Simulation summary

GGA-PBEsol predicts that a free-standing 2D crystal of SnZrTeS₃ (remark: doubtful) has an E_vac − E_F of 5.60 eV.

HSE gives the BiSnCuCo(112̄0) surface (P3m1) (film thickness 6.1 Å) a calculated E_g of 0.00 eV.

DFT-LDA predicts that neutral V_Sc (next to 8 Mg and 6 Sc) in Sc₄Mg₅Ca (P4/mmm) (periodic cell with 40 atoms) has a density of states N(E) averaged over approximately E_F ± 0.4 eV of 1.136 states/eV per atom.

r²SCAN predicts that Cu₃Ag₂Pt (R3m) has an average volume per atom of 14.2 Å³ per atom.

HSE predicts that neutral V_Se (next to 1 Au and 3 Ni) in Ni₅AuSe₈ (F4̄3m) (28-atom host supercell, chemical potentials taken from the elemental phases) (remark: doubtful: it includes the strain energy of another functional's geometry) has an E_f of 0.51 eV.

GGA-PBEsol gives NaFeGe2O6 (C2/c) (remark: not the ground state) a highest spin magnetic moment among all atomic sites of 3.868 Bohr magnetons. Experimentally, NaFeGe2O6 (C2/c) has an ordered moment of 3.857 μB (for Fe, 1.5 K, neutron powder diffraction).

HSE gives In₂CaSr₂As₄ (C2/m) an average electron effective mass of 0.27 mₑ.

GGA-PBEsol gives NiCsC₃N₃S₃ (P2₁/c) a highest spin magnetic moment among all atomic sites of 1.423 Bohr magnetons.

MACE-MPA-0+D3(BJ) (machine-learned potential) gives Fe_Ag in wurtz-stannite CdAg₂GeS₄ (substituted fraction x = 1/8) a substitution energy of 0.12 eV.

DFT-LDA predicts that the SrSO₃(010) surface (P2₁/m) (film thickness 7.9 Å) (remark: doubtful: it includes the strain energy of another functional's geometry) has a surface energy σ of 0.83 J/m².

GGA-PBEsol predicts that Al₂ZnSeTe₃ (P1) (remark: doubtful) has a directional harmonic mean hole mass ⟨1/m_h*⟩⁻¹ of 0.303 mₑ.

HSE gives N_O (site 8 of 8) in NbTaAl₂O₈ (Cm) (x_N = 6.25%) a lattice constant a of 12.06 Å, a length of lattice vector b of 3.788 Å, a c lattice constant of 6.497 Å, an average bond length at the dopant site (4 nearest neighbors) of 2.065 Å and a change in cell volume per atom of 0.734 %.

r²SCAN gives Zr_Y (10-fold site) in Pd₂Y₃ (R3̄) (substituted fraction x = 1/18) a substitution energy of 0.67 eV.

optPBE-vdW predicts that Pd_Y (site 1 of 2) in C-type Y₂O₃ (substituted fraction x = 1/16) (remark: doubtful: it includes the strain energy of another functional's geometry) has a substitution energy of 9.29 eV.

HSE gives GaIn₂Mg₃Ba₃ (P6̄2m) an average volume per atom of 32.9 Å³ per atom.

GGA-PBEsol gives the (100) surface of MnNi5 (Cmmm) (3.5 Å film) a surface energy σ of 2.61 J/m².

HSE predicts that Sr_Ba in Ga₄Ru₄Ba₃ (I4̄3m) (x_Sr = 16.7%) has a calculated highest occupied to lowest unoccupied eigenvalue gap of 0.000 eV.

HSE gives the RhRuZrHf(110) surface (F4̄3m) (film thickness 6.9 Å) a calculated E_g of 0.00 eV.

DFT-LDA gives the RuMoGe₄(100) surface (P2₁/m) (film thickness 18.9 Å) a density of states N(E) averaged over approximately E_F ± 0.2 eV of 0.422 states/eV per atom.

r²SCAN predicts that Ta₃Te₄ (P6₃/m) has a formation energy per atom of -0.34 eV/atom.

PET-OMat-S (machine-learned potential) gives the Cr₄Mo₃V₂(101̄0) surface (P3̄m1) (film thickness 14.5 Å) a surface energy σ of 3.08 J/m².

PBEsol+DMFT gives the CuRuO₄(010) surface (P2₁/c) (film thickness 8.7 Å) a maximum PM-phase persistent d-shell moment of 0.420 Bohr magnetons, a largest instantaneous d-electron local moment of 1.752 Bohr magnetons and a quasiparticle mass enhancement of 1.476.

PET-OMAD-S+D3(BJ) (machine-learned potential) predicts that Hg₃Zn₅Se₄Te₄ (Cm) has an average volume per atom of 26.3 Å³ per atom.

r²SCAN gives a free-standing 2D crystal of AlGeTe₃ (P3̄1m) (1-layer) (remark: doubtful: it includes the strain energy of another functional's geometry) a formation energy per atom of -0.29 eV/atom.

r2SCAN+D3(BJ) predicts that Al₇Au₃Ca (R3̄c) has a density of states N(E) averaged over approximately E_F ± 0.4 eV of 0.330 states/eV per atom.

BEEF-vdW predicts that the Ga₂RuMg(010) surface (P2₁/c) (film thickness 7.4 Å) (remark: doubtful: it includes the strain energy of another functional's geometry) has a surface energy σ of 1.40 J/m².

r²SCAN predicts that SnFe₅ (C2/m) has an average volume per atom of 13.1 Å³ per atom.

r²SCAN predicts that Na_Al in theta-CuAl₂ (x_Na = 6.25%) has a lattice constant a of 6.007 Å, a c lattice constant of 4.916 Å, an average bond length at the dopant site (15 nearest neighbors) of 3.016 Å and a change in cell volume per atom of 2.681 %.

r2SCAN+D3(BJ) gives Sn substituting for As in ScAsS3 (Pnma) (1 in 8) a lattice constant a of 9.515 Å, a length of lattice vector b of 3.639 Å, a c lattice constant of 12.70 Å, an average bond length at the dopant site (3 nearest neighbors) of 2.574 Å and a change in cell volume per atom of -0.293 %.

mBEEF gives Ni₁₃Fe₃ (P6̄m2) a density of states N(E) averaged over approximately E_F ± 0.4 eV of 0.656 states/eV per atom, a spin polarization near E_F of -56.33 % and a highest spin magnetic moment among all atomic sites of 3.115 Bohr magnetons.

DFT-LDA predicts that Sb substituting for Sn (site 1 of 2) in SnGe3Si (R3m) (1 in 6) has a density of states N(E) averaged over approximately E_F ± 0.4 eV of 0.201 states/eV per atom.

GGA-PBEsol gives the NiFe₅(010) surface (C2/m) (film thickness 14.6 Å) (remark: not the ground state; doubtful) an average nearest-neighbour interatomic distance of 2.410 Å, a separation of the film's two opposite outermost atomic planes of 13.70 Å and a minimum nearest-neighbour distance of 2.393 Å.